crystal	space group	system	functional	remark	result	experiment
epsilon-tetramanganese nitride	-	+0.5% strain applied along the [001] axis	r2SCAN+rVV10	-	atomic volume 12.6 Å3/atom	unstrained Mn4N (Pm-3m): volume = 11.57 Å³/atom (diffraction)
Al2AsSb	P3m1	-	LDA	-	formation energy from the elements -0.27 eV atom⁻¹	-
CdMgSTe	R3m, rhombohedral	biaxial ε∥ = +2%, (0001) plane	r2SCAN	-	unit-cell parameter a 4.401 angstrom; lattice constant c 21.11 angstrom; crystal density 4.170 g/cm3; mean nearest-neighbor separation 2.624 angstrom; smallest first-neighbour distance of sulfur 2.559 angstrom; longest S–X distance (X = first-shell neighbor) 2.598 angstrom	-
Ag5Sr	F-43m, cubic	-	MACE-MPA-0 (machine-learned potential)	-	formation energy from the elements -0.17 eV atom⁻¹	-
Cu3GeZn2	R-3m, rhombohedral	-	LDA	-	formation energy from the elements 0.04 eV atom⁻¹	-
Ga2Sb4N3As3	Pmm2	-	PBEsol	without LO-TO splitting	highest optical phonon frequency at Γ 457 cm^-1	-
AlAs2Ga5Sb4	P3m1, trigonal	-	PBEsol	without LO-TO splitting	highest optical phonon frequency at Γ 322 cm^-1	-
AgPd5V2	I4/mmm, tetragonal	-	PBEsol	not the ground state	lowest optical phonon frequency at Γ (imaginary shown as negative) 60.38 cm^-1	-
Al2GeMgN4	I-42m, tetragonal	biaxial ε∥ = +1.5%, (100) plane	MN15	-	computed band gap Eg 6.01 eV	-
RuCoNiAl3	P4mm	-1% biaxial strain in the (110) plane	r2SCAN	-	lowest optical phonon frequency at Γ (imaginary shown as negative) 142.4 cm^-1	-
chalcopyrite CuGaS2	I-42d	-	BEEF-vdW	-	formation energy from the elements -0.64 eV atom⁻¹	-
Ga3In3P4Sb2	Cm, monoclinic	biaxial ε∥ = -1.6%, (001) plane	HSE06	-	computed band gap Eg 0.75 eV	-